{"compound": "rutile titania", "space_group": "P42/mnm", "system": "(001)-plane biaxial strain: -1.5%", "method": "GGA-PBE", "volume per atom [Å3/atom]": 10.5, "experimental value": "unstrained TiO2 (P42/mnm): volume 10.40 Å³/atom (diffraction)"}
{"compound": "Ga4PAs2Sb", "space_group": "Amm2", "method": "GFN1-xTB (tight binding)", "GH [GPa]": 28.83, "Young's modulus E in the Hill approximation [GPa]": 74.37, "Hill-averaged Poisson ratio": 0.290, "Vickers hardness predicted by an empirical model [GPa]": 4.354, "polycrystalline longitudinal sound velocity [km/s]": 4.474, "transverse acoustic velocity vT in polycrystalline form [km/s]": 2.434}
{"compound": "silicon dioxide (SiO2)", "space_group": "P1", "method": "PBE+D3(BJ)", "computed band gap [eV]": 5.71, "experimental value": "SiO2 (quartz, P3121): band gap 9.0 eV (approximate)"}
{"compound": "ZnIn2P2Br2", "space_group": "R3m", "method": "r²SCAN", "remark": "doubtful: it includes the strain energy of another functional's geometry", "enthalpy of formation [eV atom⁻¹]": -0.39}
{"compound": "ordered GaTe0.5Se0.5", "space_group": "R3m", "method": "LDA", "computed band gap [eV]": 0.18, "experimental value": "GaTe0.5Se0.5 (alloy, monoclinic, C2/m): band gap 1.8 eV (nanostructure, photoluminescence)"}
{"compound": "Sr2AlNbO6", "space_group": "P4/mmm", "method": "GGA-PBE", "enthalpy of formation [eV atom⁻¹]": -2.97}
{"compound": "ZnGeO2", "space_group": "Pnma", "method": "HSE06@PBE", "computed band gap [eV]": 1.95}
{"compound": "MoReS2Se2", "space_group": "P-6m2", "method": "r2SCAN+D3(BJ)", "electronic DOS in a window of about ±0.2 eV centered on the Fermi energy [states/eV per atom]": 0.475}